formula	space group	theory	result	experiment
Cu1 Hf1 K1 Se3	P21/m, monoclinic	r2SCAN	incompressibility 36 GPa	-
As1 Mo5 O24 Sr6	P-1, triclinic	r2SCAN	shear modulus 35 GPa; modulus of elasticity in tension 90 GPa	-
Cd2 P4 Si1 Sn1	I-4, tetragonal	r2SCAN	E_form -0.23 eV/atom	-
In1 Os2 Ta1	Fm-3m, cubic	r2SCAN	shear modulus 136 GPa; modulus of elasticity in tension 350 GPa	-
Br1 Cl1 F4 Rb2 Te1	P-1, triclinic	r2SCAN	ρ 3.63 g/cc; decomposition energy ΔE_d (compound minus competing phases) 26 meV per atom; cohesive energy of the solid 3.32 eV/atom	-
In2 Sn2 Te3	R-3m, rhombohedral	r2SCAN+rVV10	ρ 6.45 g/cc; decomposition energy ΔE_d (compound minus competing phases) 53 meV per atom; cohesive energy of the solid 3.10 eV/atom; N(E_F) 0.10 per eV per atom	-
Cr1 Mo7 O48 Ta16	P-1, triclinic	r2SCAN+U	E_form -2.74 eV/atom	-
In2Cr3O12	P213	r2SCAN	atomic volume 17.6 Å³ per atom	-
CsRh3PtGe3	Cmmm	r2SCAN	incompressibility 56 GPa	-
Be12 Cu8 Sc4 Zn3 Zr2	C2/m, monoclinic	r2SCAN	E_form -0.26 eV/atom	-
S2 Sb3 Se2 Ti2	P-1, triclinic	r2SCAN+D4	incompressibility 31 GPa	-
Pb1 Pt1	P63/mmc, hexagonal	LDA	net spin moment 0.00 μ_B/atom	-
O10 Pt1 Ti4	P42/mnm, tetragonal	r2SCAN+U	atomic volume 10.6 Å³ per atom	-
Be1 S2 Zn1	Pna21, orthorhombic	a learned potential, harmonic, on a structure that the potential relaxed and DFT didn't	wavenumber of the lowest-lying q = 0 optical phonon computed with an ML potential (negative for an unstable mode) 91 cm^-1; ML-potential frequency of the top Gamma-point phonon excluding the LO shift 588 cm^-1; lowest phonon frequency at cell-doubling wavevectors from a machine-learning potential (negative if imaginary) 75 cm^-1; largest imaginary phonon frequency from a machine-learning potential (given as negative, 0 if none) 0 cm^-1; highest phonon wavenumber calculated with a machine-learning force field 632 cm^-1; ⟨ω_ph⟩ (ML potential) 312 cm^-1	-
O13 Sr5 V3	P63/m, hexagonal	HSE06	calculated bandgap energy 3.50 eV	-
Dy1 K1 S2	R-3m, rhombohedral	HSE06	atomic volume 25.9 Å³ per atom	volume 25.68 Å³/atom (294 K, diffraction)